DFT results

| Crystal | Symmetry | Case | Functional | Result | experiment |
|---|---|---|---|---|---|
| SrCuGa3 | Cmcm | - | r²SCAN | shear modulus μ 37.2 GPa; modulus of elasticity in tension 93.9 GPa; Poisson's ratio ν 0.26; density ρ 6.10 g/cc; bulk modulus B 65.6 GPa; universal anisotropic index 0.52 | - |
| GaPbTlS3 | Cmcm, No. 63 | - | r2SCAN+rVV10 | mh* (∥ a) 0.45 mₑ; effective mass of holes in the c direction 0.51 mₑ; hole effective mass along [010] 0.72 mₑ | - |
| V2NpK3Se6 | C2/m, No. 12 | - | r2SCAN+rVV10 | centroid of the occupied V 3d PDOS (EF = 0) -1.35 eV; Se 4p PDOS per atom integrated over occupied states 4.8; centroid of the occupied Se 4p PDOS (EF = 0) -2.71 eV | - |
| calcium metatantalate | P4_2/mnm, No. 136 | - | r²SCAN | energy separation between the two highest valence bands 0.17 eV | - |
| GaIr4Ca2Ge3 | P-4m2, No. 115 | - | r²SCAN | hyperbolic bandwidth 0.00 eV; mean interband ε″ (800–2500 nm) 37 | - |
| Cu7Pt4Rh | P-3m1, No. 164 | - | r²SCAN | average atomic basin volume of rhodium from Bader analysis 15.0 Å3; average atomic basin volume of platinum from Bader analysis 16.1 Å3; average atomic basin volume of copper from Bader analysis 11.3 Å3 | - |
| ZrNb6Sn6 | P6/mmm | - | r²SCAN | Sn 5p PDOS per atom integrated over occupied states 2.7; centroid of the occupied Sn 5p PDOS (EF = 0) -3.07 eV | - |
| Cd2CaTl3F9 | P-3m1, No. 164 | - | r2SCAN shifted to the HSE06 gap | refractive index n (λ → ∞) 1.73; optical dielectric constant 2.98; index of refraction at 589 nm 1.76; birefringence Δn at long wavelengths 0.001; birefringence at 589 nm 0.001; Abbe number 35 | - |
| SnDy3C | Pm-3m, No. 221 | Mössbauer hyperfine parameters of 119Sn | r²SCAN | Sn isomer shift relative to CaSnO3 or SnO2 1.63 mm/s; Sn quadrupole splitting 0.00 mm/s | - |
| ScMo2Al | P4mm | - | r²SCAN | Im ε_inter at ħω = 3 eV 20; Im ε_inter at ħω = 5 eV 13 | - |
| Pb3As2Te2S4 | R-3m | - | r2SCAN+rVV10 | EFG tensor eigenvalue Vzz for As -1.80 ×10²¹ V/m²; asymmetry parameter of the electric field gradient at As 0.00; As quadrupolar coupling magnitude 13.5 MHz; frequency of the uppermost As NQR line 6.77 MHz; EFG tensor eigenvalue Vzz for Te -13.0 ×10²¹ V/m²; asymmetry parameter of the electric field gradient at Te 0.00 | - |
| K2Ca2C3O9 | R3, No. 146 | - | r²SCAN | effective mass of electrons 0.74 mₑ | - |
| C8H16CuN8Ni | P-1 | - | r2SCAN+rVV10 | Cu 3d PDOS per atom integrated over occupied states 9.3; normalized first moment of the occupied Cu 3d projected density of states about the VBM -2.21 eV; Ni 3d PDOS per atom integrated over occupied states 8.6; normalized first moment of the occupied Ni 3d projected density of states about the VBM -2.04 eV; C 2p PDOS per atom integrated over occupied states 2.7; normalized first moment of the occupied C 2p projected density of states about the VBM -5.21 eV | - |
| Na8VAs4 | Fd-3m | - | r²SCAN | N_3d(EF) of V in states/(eV·V atom) 1.24; N_4s(EF) of As in states/(eV·As atom) 0.012; N_4p(EF) of As in states/(eV·As atom) 0.15 | - |
| RhPd2Ge | Fmmm, No. 69 | - | r²SCAN | formation energy from the elements -0.34 eV/atom | - |
| BiAuS2 | P1 | - | r2SCAN+rVV10 | mean atomic volume 24.8 A^3/atom | - |
| LiSr2(CN2)I3 | Fd-3m | - | r²SCAN | mean atomic volume 25.0 A^3/atom | volume 24.54 Å³/atom (293 K, diffraction) |
| GaNiHf | P-62c, No. 190 | - | r²SCAN | reflectance at a wavelength of 450 nm 53 %; reflectance at a wavelength of 550 nm 56 %; reflectance at a wavelength of 633 nm 53 %; reflectance at a wavelength of 650 nm 53 % | - |
| Ru5WTa2B2 | P4/mbm, No. 127 | - | r²SCAN | plasma energy 3.53 eV; √⟨v_F²⟩ 5.24 ×10⁵ m/s; bulk resistivity × electron mean free path 21.1 ×10⁻¹⁶ Ω m²; minimum plasma energy ħω_p 0.79 eV; maximum plasma energy ħω_p 6.01 eV; resistivity–mean free path product along the best axis 7.30 ×10⁻¹⁶ Ω m² | - |
| FeCoSi2 | Cm | - | r²SCAN | plasma energy 2.78 eV; √⟨v_F²⟩ 2.70 ×10⁵ m/s; bulk resistivity × electron mean free path 21.4 ×10⁻¹⁶ Ω m²; minimum plasma energy ħω_p 1.52 eV; maximum plasma energy ħω_p 3.27 eV; resistivity–mean free path product along the best axis 14.7 ×10⁻¹⁶ Ω m² | - |
| CoMnO4 | C2/m | - | r2SCAN+U+rVV10 | elastic constant C11 57.9 GPa; elastic constant C12 39.4 GPa; elastic constant C13 72.0 GPa; elastic constant C22 360 GPa; elastic constant C23 61.2 GPa; elastic constant C33 231 GPa | - |
| CuCoTi | Cmcm, No. 63 | - | r²SCAN | plasma energy 3.04 eV; √⟨v_F²⟩ 4.08 ×10⁵ m/s; bulk resistivity × electron mean free path 22.8 ×10⁻¹⁶ Ω m²; minimum plasma energy ħω_p 1.54 eV; maximum plasma energy ħω_p 3.63 eV; resistivity–mean free path product along the best axis 16.8 ×10⁻¹⁶ Ω m² | - |
| PdIr2Hf | P4/mmm, No. 123 | - | r²SCAN | incompressibility 263 GPa | - |
| RhNa5O4 | C2/m, No. 12 | - | r2SCAN shifted to the HSE06 gap | refractive index n (λ → ∞) 1.91; optical dielectric constant 3.64; index of refraction at 589 nm 2.12; birefringence Δn at long wavelengths 0.277; birefringence at 589 nm 0.584; absorption threshold for vertical transitions at α = 1 μm⁻¹ 1.99 eV | - |
| Co3ErSi2 | Imma, No. 74 | - | r²SCAN | plasma energy 2.63 eV; √⟨v_F²⟩ 3.57 ×10⁵ m/s; bulk resistivity × electron mean free path 27.4 ×10⁻¹⁶ Ω m²; minimum plasma energy ħω_p 1.83 eV; maximum plasma energy ħω_p 3.72 eV; resistivity–mean free path product along the best axis 15.9 ×10⁻¹⁶ Ω m² | - |
| CuCsBrF2 | Cmcm, No. 63 | - | HSE | computed Eg (direct) 2.65 eV | - |
| ZnAg2La3 | P4/mmm, No. 123 | - | r²SCAN | N_5d(EF) of La in states/(eV·La atom) 1.13; N_4f(EF) of La in states/(eV·La atom) 0.11; N_4d(EF) of Ag in states/(eV·Ag atom) 0.068; N_3d(EF) of Zn in states/(eV·Zn atom) 0.021 | - |
| RbAgIBr6 | Imm2 | - | HSE | magnitude of the largest Ag magnetic moment within atomic spheres 0.29 Bohr magnetons; magnitude of the largest Br magnetic moment within atomic spheres 0.18 Bohr magnetons | - |
| TlCuHgBr4 | P21/m | - | r2SCAN+rVV10 | average atomic basin volume of thallium from Bader analysis 32.3 Å3; average atomic basin volume of copper from Bader analysis 12.7 Å3; average atomic basin volume of mercury from Bader analysis 22.6 Å3; average atomic basin volume of bromine from Bader analysis 32.3 Å3 | - |
| Sc2Mg3Pd4 | P-3m1 | - | r²SCAN | hyperbolic bandwidth 0.00 eV; mean interband ε″ (800–2500 nm) 30 | - |
| Ba3S5H4 | P-3m1, No. 164 | - | HSE | computed Eg (direct) 4.02 eV; computed electronic band gap Eg with SOC included 3.80 eV | - |
| NbCu3SeS3 | R3m, No. 160 | - | HSE | computed bandgap energy 2.47 eV | - |